* Bi2Sb4Se3Te6 (C2/m): PBE+D3(BJ) volume 30.2 Å³ per atom
* Pb2HfTiO6 (P4mm): LDA+U volume 12.9 Å³ per atom
* Zn2SeS (P-4m2): DFT-LDA volume 20.1 Å³ per atom
* NaTl-type LiCd (Fd-3m): PET-OMat-S (machine-learned potential) volume 19.2 Å³ per atom
* Al2Ga2SbAs3 (Cmm2): MACE-MPA-0+D3(BJ) (machine-learned potential) volume 24.1 Å³ per atom
* CoNiGeSi3 (R3m): PET-OMat-S (machine-learned potential) volume 13.6 Å³ per atom
* rhodium(IV) oxide (P4_2/mnm): DFT (PBEsol) volume 10.3 Å³ per atom
* SnGe3 (P3m1): GFN1-xTB (tight binding) volume 26.1 Å³ per atom
* HfSnS2Se2 (Pm): PBE+D3(BJ) volume 23.9 Å³ per atom
* Tl2WCl6 (Fm-3m): PET-OMat-S (machine-learned potential) volume 28.7 Å³ per atom
* Ir2NiSi6 (Immm): PET-OMat-S (machine-learned potential) volume 14.8 Å³ per atom
* Mg6CdHgF16 (C2/m): SevenNet-l3i5 (machine-learned potential) volume 12.6 Å³ per atom
* HfWZr4Ti2N8 (I4/mmm): PET-OMat-S (machine-learned potential) volume 11.3 Å³ per atom
* monoclinic disilver carbonate: r2SCAN meta-GGA volume 12.5 Å³ per atom [measured: volume 12.57 Å³/atom (diffraction)]
* SnGeSi2O8 (Immm): rSCAN volume 9.2 Å³ per atom
* AlGa7N8 (F-43m): DFT (PBE) volume 11.6 Å³ per atom
* L12 Ag3Au (Pm-3m): PET-OMAD-S (machine-learned potential) volume 16.6 Å³ per atom
* Al5Ga3C2O8 (P1): DFT (PBEsol) volume 12.9 Å³ per atom
* BaCaTi2O6 (P4/mmm): rigid-ion Morse (force field) volume 12.1 Å³ per atom
* MgZrNi2In (Cmmm): DFT (PBEsol) volume 16.4 Å³ per atom
* YTaC2 (R-3m): PET-OMat-S (machine-learned potential) volume 13.2 Å³ per atom
* beta-trisilicon tetranitride: non-SCC DFTB (tight binding) volume 10.5 Å³ per atom [measured: volume 10.39 Å³/atom (200 K, diffraction)]
* CsAuZrN2 (P-4m2): MACE-MPA-0 (machine-learned potential) volume 22.3 Å³ per atom
* LaAuGe (P63mc): MACE-MPA-0 (machine-learned potential) volume 24.4 Å³ per atom [measured: volume 23.45 Å³/atom (diffraction)]